Crystal, Symmetry, Case, observed, Method, Remark, Result
Ta2V2Cr7FeMo4, I-42m, -, -, SevenNet-l3i5 (machine-learned potential), -, modulus of rigidity (Hill average) 50.78 GPa; E_Hill 142.8 GPa; elastic modulus C11 302.7 GPa; elastic modulus C12 224.7 GPa; elastic modulus C13 227.7 GPa; elastic modulus C33 327.9 GPa
Ti5Fe4Rh, #123, -, -, SevenNet-0 (machine-learned potential), -, modulus of rigidity (Hill average) 20.88 GPa; E_Hill 60.31 GPa; elastic modulus C11 251.8 GPa; elastic modulus C12 139.8 GPa; elastic modulus C13 148.5 GPa; elastic modulus C33 244.1 GPa
gamma-MnO2, #12, -, MnO2 (P42/mnm): ordered moment = 2.34 μB (for Mn), DFT-r2SCAN, not the ground state, modulus of rigidity (Hill average) 78.08 GPa; E_Hill 204.6 GPa; largest local magnetic moment (spin contribution) 2.651 Bohr magnetons; Poisson's ratio (Hill) 0.310; longitudinal sound speed in the polycrystalline material 7.543 km s⁻¹; polycrystalline transverse sound velocity 3.959 km s⁻¹
PbHOBr, #186, -, -, optB88-vdW, -, modulus of rigidity (Hill average) 10.39 GPa; E_Hill 28.67 GPa; elastic modulus C11 52.90 GPa; elastic modulus C12 37.75 GPa; elastic modulus C13 27.91 GPa
SrCa3O4, Pm-3m, -, -, PBEsol+D3, -, modulus of rigidity (Hill average) 76.35 GPa; E_Hill 186.4 GPa; elastic modulus C11 230.0 GPa; elastic modulus C12 51.68 GPa; elastic modulus C44 68.83 GPa
CsCdP3O6, #146, -, -, MACE-MPA-0 (machine-learned potential), -, modulus of rigidity (Hill average) 11.61 GPa; E_Hill 31.02 GPa; elastic modulus C11 34.89 GPa; elastic modulus C12 24.25 GPa; elastic modulus C13 20.58 GPa; elastic modulus C33 108.0 GPa
RhCoCdAl, #216, -, -, MACE-MPA-0 (machine-learned potential), -, modulus of rigidity (Hill average) 58.54 GPa; E_Hill 155.8 GPa; elastic modulus C11 205.2 GPa; elastic modulus C12 127.8 GPa; elastic modulus C44 77.24 GPa; Poisson's ratio (Hill) 0.331
Ta3NbW2C3, #156, -, -, MACE-MPA-0 (machine-learned potential), -, modulus of rigidity (Hill average) 116.2 GPa; E_Hill 307.5 GPa; elastic modulus C11 471.3 GPa; elastic modulus C12 183.5 GPa; elastic modulus C13 195.9 GPa; elastic modulus C33 517.7 GPa
Sn3Cd4SeTe6, C2/m, -, -, PET-OMat-S (machine-learned potential), -, modulus of rigidity (Hill average) 19.23 GPa; E_Hill 49.63 GPa; Poisson's ratio (Hill) 0.291; longitudinal sound speed in the polycrystalline material 3.150 km s⁻¹; polycrystalline transverse sound velocity 1.711 km s⁻¹; elastic-constant Debye temperature TD 183.3 K
PtPd2Al, P4/mmm, on the lattice of PtPd2In, -, PET-OMat-S (machine-learned potential), -, modulus of rigidity (Hill average) 37.36 GPa; E_Hill 100.6 GPa; elastic modulus C11 135.7 GPa; elastic modulus C12 92.20 GPa; elastic modulus C13 94.56 GPa; elastic modulus C33 146.1 GPa
CaNbVO6, #2, "ordering with P-1 symmetry, 67% of pairs unlike", -, MACE-MPA-0 (machine-learned potential), -, modulus of rigidity (Hill average) 45.58 GPa; E_Hill 115.8 GPa; highest Γ-point phonon frequency of the simulation cell 862.8 cm-1; ΔE vs. Cm order -6.515 meV per atom; Poisson's ratio (Hill) 0.270; longitudinal sound speed in the polycrystalline material 6.167 km s⁻¹
KSbF6, #148, -, -, DFT-r2SCAN, -, modulus of rigidity (Hill average) 12.78 GPa; E_Hill 32.27 GPa; elastic modulus C11 46.86 GPa; elastic modulus C12 16.59 GPa; elastic modulus C13 8.90 GPa
AgGaSe2, #115, -, -, PET-OMat-S (machine-learned potential), -, modulus of rigidity (Hill average) 17.97 GPa; E_Hill 48.13 GPa; elastic modulus C11 76.94 GPa; elastic modulus C12 26.36 GPa; elastic modulus C13 42.45 GPa; elastic modulus C33 73.94 GPa
CdS, #160, -, "CdS (P63mc): Young's modulus = 45 GPa; CdS (hexagonal, P63mc): shear modulus = 15 GPa (293 K, polycrystal average from single-crystal data)", DFT-PBEsol, -, modulus of rigidity (Hill average) 17.46 GPa; E_Hill 47.83 GPa; elastic modulus C11 86.68 GPa; elastic modulus C12 52.27 GPa; elastic modulus C13 44.65 GPa
Cs2Au2HfSe4, #21, lattice fixed to that of Cs2Ag2HfSe4, -, PET-OMat-S (machine-learned potential), -, modulus of rigidity (Hill average) 11.61 GPa; E_Hill 28.81 GPa; Poisson's ratio (Hill) 0.240; longitudinal sound speed in the polycrystalline material 2.304 km s⁻¹; polycrystalline transverse sound velocity 1.347 km s⁻¹; elastic-constant Debye temperature TD 138.3 K
Ba2VO3, C2/m, -, -, PET-OMat-S (machine-learned potential), -, modulus of rigidity (Hill average) 45.76 GPa; E_Hill 116.3 GPa; highest Γ-point phonon frequency of the simulation cell 424.9 cm-1; Poisson's ratio (Hill) 0.271; longitudinal sound speed in the polycrystalline material 4.947 km s⁻¹; polycrystalline transverse sound velocity 2.772 km s⁻¹
Pd3Ag2Pb, Cmmm, -, -, PET-OMat-S (machine-learned potential), -, modulus of rigidity (Hill average) 36.40 GPa; E_Hill 98.41 GPa; Poisson's ratio (Hill) 0.352; longitudinal sound speed in the polycrystalline material 3.690 km s⁻¹; polycrystalline transverse sound velocity 1.764 km s⁻¹; elastic-constant Debye temperature TD 227.2 K
La3Ni2N6, I4/mmm, -, -, PET-MAD-S 1.6 (machine-learned potential), not the ground state, modulus of rigidity (Hill average) 43.12 GPa; E_Hill 117.6 GPa; elastic modulus C11 238.5 GPa; elastic modulus C12 156.3 GPa; elastic modulus C13 80.96 GPa; elastic modulus C33 201.1 GPa
K2LaYO4, #10, -, -, SevenNet-0+D3(BJ) (machine-learned potential), -, modulus of rigidity (Hill average) 38.71 GPa; E_Hill 99.58 GPa; Poisson's ratio (Hill) 0.286; longitudinal sound speed in the polycrystalline material 5.386 km s⁻¹; polycrystalline transverse sound velocity 2.947 km s⁻¹; elastic-constant Debye temperature TD 378.8 K
Li3BiO4, #217, -, -, SevenNet-0 (machine-learned potential), -, modulus of rigidity (Hill average) 35.82 GPa; E_Hill 93.09 GPa; elastic modulus C11 103.1 GPa; elastic modulus C12 64.61 GPa; elastic modulus C44 54.26 GPa; Poisson's ratio (Hill) 0.300
MgLaNi2Ga2, #164, -, -, SevenNet-l3i5 (machine-learned potential), -, modulus of rigidity (Hill average) 31.22 GPa; E_Hill 83.49 GPa; elastic modulus C11 151.1 GPa; elastic modulus C12 74.98 GPa; elastic modulus C13 58.31 GPa; elastic modulus C33 103.9 GPa
MgPd3, #194, -, -, PET-OMat-S (machine-learned potential), -, modulus of rigidity (Hill average) 28.44 GPa; E_Hill 79.40 GPa; elastic modulus C11 165.3 GPa; elastic modulus C12 127.1 GPa; elastic modulus C13 86.98 GPa; elastic modulus C33 213.8 GPa
CoPtIr2Si4, #6, -, -, MACE-MPA-0 (machine-learned potential), -, modulus of rigidity (Hill average) 89.23 GPa; E_Hill 232.8 GPa; Poisson's ratio (Hill) 0.305; longitudinal sound speed in the polycrystalline material 5.352 km s⁻¹; polycrystalline transverse sound velocity 2.837 km s⁻¹; elastic-constant Debye temperature TD 391.1 K
6H-SiC, P63mc, -, "shear modulus = 183 GPa (α (mainly 6H), ceramic, pressureless sintered with B, residual graphite, density 3.163 g/cm3, ultrasonic wave speeds), Young's modulus = 470 GPa (6H, single crystal, 298 K, indentation on basal plane; platelets with minor 4H, indentation elastic recovery), C11 = 501 GPa (6-layer polytype, single crystal, 300 K), C12 = 92 GPa (6H, 70 to 300 K), C13 = 52 GPa (6-layer polytype, single crystal, 300 K)", DFT-PBEsol, -, modulus of rigidity (Hill average) 186.1 GPa; E_Hill 436.4 GPa; elastic modulus C11 494.2 GPa; elastic modulus C12 115.2 GPa; elastic modulus C13 58.74 GPa
RuNi2Ge4, #166, -, -, PET-OMat-S (machine-learned potential), -, modulus of rigidity (Hill average) 48.68 GPa; E_Hill 130.2 GPa; elastic modulus C11 177.0 GPa; elastic modulus C12 130.7 GPa; elastic modulus C13 81.69 GPa; elastic modulus C33 258.4 GPa
WO3, #167, lattice fixed to that of TeO3, -, PET-MAD-S 1.6 (machine-learned potential), -, modulus of rigidity (Hill average) 88.44 GPa; E_Hill 197.6 GPa; elastic modulus C11 192.8 GPa; elastic modulus C12 -40.24 GPa; elastic modulus C13 72.72 GPa; elastic modulus C33 266.6 GPa
BaTa7O9, #123, -, -, MACE-MPA-0 (machine-learned potential), -, modulus of rigidity (Hill average) 85.58 GPa; E_Hill 224.4 GPa; elastic modulus C11 354.3 GPa; elastic modulus C12 142.0 GPa; elastic modulus C13 141.2 GPa; elastic modulus C33 249.4 GPa
Fr2KGaCl6, #225, -, -, PET-MAD-S 1.6 (machine-learned potential), -, modulus of rigidity (Hill average) 11.39 GPa; E_Hill 29.28 GPa; elastic modulus C11 45.82 GPa; elastic modulus C12 11.15 GPa; elastic modulus C44 8.55 GPa; Poisson's ratio (Hill) 0.285
Fe3CoPt2, C2/m, -, -, EAM (force field), -, modulus of rigidity (Hill average) 46.34 GPa; E_Hill 128.3 GPa; Poisson's ratio (Hill) 0.384; longitudinal sound speed in the polycrystalline material 4.195 km s⁻¹; polycrystalline transverse sound velocity 1.820 km s⁻¹; elastic-constant Debye temperature TD 265.9 K
AgZnSbO4, I-4, -, -, SevenNet-0 (machine-learned potential), -, modulus of rigidity (Hill average) 13.45 GPa; E_Hill 36.49 GPa; elastic modulus C11 64.40 GPa; elastic modulus C12 45.26 GPa; elastic modulus C13 34.98 GPa; elastic modulus C33 41.80 GPa
FePtAuCu, #119, -, -, EAM (force field), -, modulus of rigidity (Hill average) 49.82 GPa; E_Hill 136.7 GPa; elastic modulus C11 227.8 GPa; elastic modulus C12 162.5 GPa; elastic modulus C13 160.2 GPa; elastic modulus C33 191.5 GPa
Mg2ZrPbO6, R3, on the lattice of Mg2ZrSnO6, -, DFT-r2SCAN, -, modulus of rigidity (Hill average) 83.21 GPa; E_Hill 214.9 GPa; elastic modulus C11 306.1 GPa; elastic modulus C12 144.9 GPa; elastic modulus C13 107.2 GPa